Computed values

r²SCAN run on HfRh6As4 (space group P-6m2) finished: calculated E_gap = 0.00 eV
r²SCAN run on trigonal LiSr3Os2O9 (space group P-3m1, no. 164) finished: calculated E_gap = 0.00 eV
HSE06 run on monoclinic RbLiAgBr3 (space group P21/m, no. 11) finished: calculated E_gap = 3.89 eV
r²SCAN run on PtCuAuIn (space group I-4m2) finished: calculated E_gap = 0.00 eV
HSE06 run on cubic Tl2AgRhF6 (space group Fm-3m, no. 225) finished: calculated E_gap = 3.25 eV
r²SCAN run on monoclinic Li2Ca3MgSi2N6 (space group C2/m, no. 12) finished: calculated E_gap = 3.12 eV
r²SCAN run on triclinic Ag9BS6 (space group P1, no. 1) finished: calculated E_gap = 0.66 eV
r²SCAN run on LaCo2Zn (space group R3m) finished: calculated E_gap = 0.00 eV
r²SCAN+rVV10 run on monoclinic Sr3Mg2Bi4 (space group C2/m, no. 12) finished: calculated E_gap = 0.00 eV
HSE06 run on orthorhombic LaTa2N4 (space group Cmcm, no. 63) finished: calculated E_gap = 0.00 eV
HSE06 run on orthorhombic LaTiNbO6 (space group Pna21, no. 33) finished: calculated E_gap = 4.45 eV
HSE06 run on SrCuO2 (space group Cmcm) finished: calculated E_gap = 3.31 eV; vs measured: band gap = 1.42 eV (single crystal, 300 K, polarized absorption)
HSE06 run on GaSnBiTe (space group R3m) finished: calculated E_gap = 0.16 eV
r²SCAN run on Rb3NaPbO4 (space group P21/c) finished: calculated E_gap = 2.17 eV
HSE06 run on monoclinic FeNb4S8 (space group C2/m, no. 12) finished: calculated E_gap = 0.00 eV
r²SCAN+rVV10 run on triclinic AlI4 (space group P-1, no. 2) finished: calculated E_gap = 2.08 eV